Q: What does MS-B86bl give for MnIr3O8 (R-3m)?
A: The computed band gap is 0.00 eV.

Task: estimate the DD-r²SCANH result for CsCdInCl6 (P312).
Answer: computed band gap 7.07 eV

Q: What does HSE06+D3 give for Te₂PtS₆ (C2/m) (+1.5% uniaxial strain along [010], other dimensions held)?
A: The computed band gap is 1.37 eV.

Q: What does GW (G₀W₀@r²SCAN) give for C₆H₈B₂O₄ (P-1) (-1.2% biaxial strain in the (010) plane)?
A: The computed band gap is 5.78 eV.

Task: estimate the HSE06 result for La₂VNiO₆ (R-3) (+0.5% biaxial strain in the (0001) plane) (remark: not the ground state).
Answer: computed band gap 2.77 eV

Q: What does ωB97X give for Ba2PbZr3O9 (C2) (+3.6% biaxial strain in the (100) plane)?
A: The computed band gap is 9.45 eV.

Task: estimate the r²SCAN+D3(BJ) result for alpha-oxygen (C2/m) (at 3 GPa).
Answer: computed band gap 1.60 eV

Task: estimate the HSE06 result for Si₂CP₄ (Aea2) (+5.4% shear strain between [010] and [100]).
Answer: computed band gap 0.53 eV

Q: What does HSE06 give for V₂Ta₄C₃N₃ (P3m1) (on the lattice of V2W4C3N3)?
A: The computed band gap is 0.00 eV.

Task: estimate the HSE06@PBE result for hexagonal lithium iodate (-1% uniaxial strain along [0001]).
Answer: computed band gap 4.64 eV
Measurements on unstrained LiIO3 (P63) find a band gap of 4.43 eV (experimental indirect gap at room temperature).

Q: What does r²SCAN+rVV10 give for C₁₈H₈N₄Se₂ (C2/m) (at 1 GPa)?
A: The computed band gap is 0.00 eV.

Q: What does PBEsol give for HfMnCoSn (F-43m)?
A: The computed band gap is 0.00 eV.

Task: estimate the r2SCAN result for Hf3TiO8 (I-42m).
Answer: computed band gap 3.88 eV

Q: What does HSE06 give for Rb₄WO₅ (I4) (on the lattice of Cs4WO5)?
A: The computed band gap is 3.45 eV.

Q: What does DD-RSH-CAM give for BiSb₇O₁₂ (P1)?
A: The computed band gap is 3.49 eV.

Task: estimate the optB88-vdW result for PbZn₄Se₅ (I-4m2).
Answer: computed band gap 1.19 eV